DFT results

At the HSE level, LiAlTe2 (I-42d) shows a calculated least direct gap of 3.08 eV.
At the r²SCAN level, Sr₂As (I4/mmm, #139) shows a formation energy of -1.05 eV/atom.
According to HSE, SrBi₂O₆ (P-31m, #162) has a calculated least direct gap of 2.95 eV and a calculated band gap with spin-orbit coupling of 2.84 eV. Experiment gives SrBi2O6 (P-31m) an optical gap of 2.0 eV (diffuse reflectance).
At the r2SCAN+U level, In2VO5 (Pna21) shows a shear modulus of 82 GPa and a Young's modulus of 213 GPa.
According to r²SCAN, neutral v_Al in NdAu₂Al₃ (P6/mmm, #191) (remark: 4f moments left out) has a change of the net moment by a vacancy of 0.00 μB.
According to r²SCAN, Cr₄Al (I4/m, #87) has a largest atomic moment of 2.46 μB, a magnetisation of 0.00 T and a lead of parallel spins over the best other order of -300 meV per magnetic atom.
According to r²SCAN, Fe₉Co₇ (Pm-3m, #221) has a surface energy of the lowest termination of the easiest face of 2.71 J/m² and a work function of the lowest termination of the easiest face of 4.91 eV.
According to r2SCAN+rVV10, neutral v_Te in Ca₅Sb₂Te₂ (C2/m, #12) has a change of the net moment by a vacancy of 2 μB.
According to r²SCAN, Ti₅Si₃C (P6₃/mcm, #193) has a shear modulus of 119 GPa and a Young's modulus of 286 GPa.
At the DD-r2SCANH with spin-orbit coupling level, Lu₂MgSe₄ (Fd-3m, #227) shows a calculated band gap of 2.72 eV.
At the r²SCAN level, YZr₄Ru₅ (R-3m, #166) shows a formation energy of -0.65 eV/atom.
At the HSEsol level, MgHfN₂ (I4₁/amd, #141) shows an electronic permittivity of 7.00, a lowest optical vibration at Γ of 139 cm⁻¹ and a highest vibration at Γ, with the longitudinal shift of 746 cm⁻¹.
At the r²SCAN level, the (11-22) surface of Ga₂Al₄O₉ (P-3c1, #165) shows a surface energy of 1.89 J/m2.
At the r²SCAN level, CeRh₂GeSi (I4mm, #107) shows a largest atomic moment of 0.88 μB, a magnetisation of 0.00 T, a size of the spin polarisation at Fermi level of 0.00 % and a lead of parallel spins over the best other order of -15 meV per magnetic atom.
According to an estimate of Ce³⁺'s light (PBEsol ΔSCF and a learned potential's force constants), RbGdO₂ (R-3m, #166) has an estimated Stokes shift of Ce³⁺ of 0.28 eV and an estimated width of each of Ce³⁺'s two emission bands at 300 K of 228 meV.
At the r2SCAN+rVV10 level, Cd₂ZnTe₃ (Cc, #9) shows a binding energy of a hydrogen-like donor of 12.2 meV, an orbital radius of a hydrogen-like donor of 56.0 Å and a static permittivity that screens a point charge of 10.5.
At the r²SCAN level, the (101) surface of Nb₄CrSi₃ (I4/mcm, #140) shows a surface energy of 2.33 J/m2.
According to r²SCAN, LiAu₇ (Fm-3m, #225) has a density of 16.77 g/cm³, an energy above competing phases of 14 meV/atom, a cohesive energy of 3.33 eV/atom and a states at Fermi level of 0.26 per eV per atom.
At the r²SCAN level, Ca2ZrO4 (Pbam) shows a bulk modulus of 134 GPa.
According to r²SCAN, K₂CdO₂ (Pbcn, #60) has a density of 3.88 g/cm³, an energy above competing phases of -22 meV/atom and a cohesive energy of 2.99 eV/atom.
According to r²SCAN, CuSi₁₅B₈P₈ (C2, #5) has a net magnetic moment of 0.00 μB/atom.
According to r2SCAN+rVV10, β-NiZn (Pm-3m, #221) has a formation energy of -0.25 eV/atom.
According to r²SCAN, the (011) surface of magnesium iodate (P2₁, #4) has a surface energy of 0.44 J/m2.
At the r2SCAN+U level, CrTi₂O₆ (C2/m, #12) shows a density of 4.78 g/cm³ and an energy above competing phases of 131 meV/atom.
According to r²SCAN, Bᵢ in Ti₅Ge₄ (Pnma, #62) has a binding energy of one added B atom of -1.06 eV, a volume that one added B atom takes up of 8.3 Å³ and a change of the cell's net moment with one B atom added of 0.00 μB.
At the r²SCAN level, FeCoSi₂ (P2₁, #4) (remark: 33% if the elements aren't told apart) shows a share of the equilibrium shape on its main form of face of 18 %.
According to r2SCAN+U+rVV10, Ga₂MoO₆ (P4₂/mnm, #136) has a shear modulus of 105 GPa and a Young's modulus of 272 GPa.
At the r2SCAN+U+rVV10 level, spinel MnFe2O4 (Fd-3m) shows a formation energy of -1.83 eV/atom. When it is measured, the formation enthalpy is -1230 kJ/mol, or -1.82 eV/atom (298 K, thermochemical tables).
At the r2SCAN+rVV10 level, the (0001) surface of Mg2In2Te5 (P-3m1) shows a surface energy of 0.12 J/m2.
According to r²SCAN, the (0001) surface of WRh₃ (P6₃/mmc, #194) has a work function of 5.29 eV.
At the the study of a defect (r2SCAN, against HSE06's band edges, with one trapped carrier's self-interaction removed) level, Zr on Ta's site in AlTaO4 (C2/m) shows a defect's formation energy in mid-gap, under the growth that favours it of 0.83 eV.
At the r2SCAN+U level, CdI2-type nickel dioxide shows a density of 4.89 g/cm³.